First-principles data

* Ca₃Cd₂Se₄Te (Cm, #8): r²SCAN formation energy -1.56 eV/atom
* Hg₂GeSiAs₄ (I4̄, #82), uniaxial strain ε = -2% along [001]: r²SCAN lowest optical phonon frequency at Γ (imaginary shown as negative) 24.72 1/cm
* AlYO₃ (P2₁/m, #11): r²SCAN+D3(BJ) (remark: doubtful) hole effective mass (harmonic mean over directions) 1.321 m0
* Cs₂GeCl₅I (I4mm, #107), +1.5% equibiaxial strain in (110): BEEF-vdW volume 36.6 Å³ per atom
* L12 TiCo₃, -1.2% equibiaxial strain in (111): GGA-PBEsol N(E) within ~0.2 eV of E_F 1.318 states/eV per atom, Fermi velocity averaged over the Fermi surface 2.444 10⁵ m/s, spin polarization near the Fermi level -17.00 %, maximum local spin moment 0.167 μB
* IrPdO4 (Cmmm), +2.25% biaxial strain in the (001) plane: HSE06 N(E) within ~0.2 eV of E_F 0.122 states/eV per atom, spin polarization near the Fermi level -25.73 %, maximum local spin moment 0.605 μB, E_strained − E_unstrained 13.44 meV per atom, mean biaxial stress (tension positive) 8.797 GPa
* Zr3Sn (P63/mmc): PET-OMAD-S (machine-learned potential) formation energy -0.43 eV/atom
* Y10PN (P2/m): r²SCAN bulk modulus K 47 GPa
* Al₂Pt (I4/mcm, #140): r²SCAN+rVV10 volume 16.0 Å³ per atom; vs experiment: Al2Pt (Fm-3m): volume 17.20 Å³/atom (diffraction)
* Al₅P₂As₂Sb (R3m, #160), under an applied pressure of 1.5 GPa: GGA-PBEsol (remark: without LO-TO splitting) top zone-centre optical mode 454 1/cm
* Na₂MgSnSe₄ (I4̄, #82), under an applied pressure of 1.5 GPa: GGA-PBEsol lowest optical phonon frequency at Γ (imaginary shown as negative) 51.17 1/cm, mean clamped-ion dielectric constant 5.665, static refractive index n(0) averaged over directions 2.380, optical anisotropy Δn (n_e − n_o) -0.048
* CuS (Pmmn, #59): HSE06+D3(BJ) calculated band gap E_g 0.00 eV
* InAlAsSb (Pmm2, #25), -3.6% equibiaxial strain in (100): GGA-PBEsol E_strained − E_unstrained 25.75 meV per atom, mean biaxial stress (tension positive) -3.960 GPa
* In₄GaPSb₄ (R3m, #160): PET-MAD-S 1.6 (machine-learned potential) bulk modulus K 47 GPa
* AlPbO3 (P-31m): HSE06 calculated lowest direct bandgap 1.246 eV
* ordered YTe₀.₅Se₀.₅ (R3m, #160), uniaxial strain ε = -0.75% along [112̄0]: GGA-PBEsol calculated band gap E_g 0.00 eV
* ordered W₀.₅Mo₀.₅O₂ (Cmmm, #65): GGA-PBEsol volume 10.9 Å³ per atom
* LiTiNO (P6̄m2, #187): GGA-PBEsol volume 9.9 Å³ per atom
* BaHfN2O8 (C2/m): r²SCAN+D3(BJ) (remark: doubtful) conduction-band effective mass 1.39 m0
* Na₃NbSe₄ (I4̄3m, #217): GGA-PBEsol hole effective mass (harmonic mean over directions) 0.601 m0, elastic stiffness coefficient c11 42.24 GPa, elastic stiffness coefficient c12 13.29 GPa, elastic stiffness coefficient c44 -0.99 GPa, G_H 3.34 GPa
* fluorite CdF₂ (Fm3̄m, #225), under uniaxial strain of -2.25% in the [111] direction, other dimensions fixed: evGW@r²SCAN calculated band gap E_g 7.01 eV; vs experiment: unstrained CdF2 (Fm-3m): band gap 8.0 eV (approximate)
* K₃LuTa₂O₈ (P3̄m1, #164), constrained to the K₃LuV₂O₈ lattice: r²SCAN lowest optical phonon frequency at Γ (imaginary shown as negative) -51.98 1/cm, mean clamped-ion dielectric constant 3.160, static refractive index n(0) averaged over directions 1.778, optical anisotropy Δn (n_e − n_o) 0.058
* Nb₄Pt (C2/m, #12): r²SCAN volume 17.2 Å³ per atom
* FeGa2Se4 (P-42m): LDA (remark: not the ground state) net magnetization 0.57 μB/atom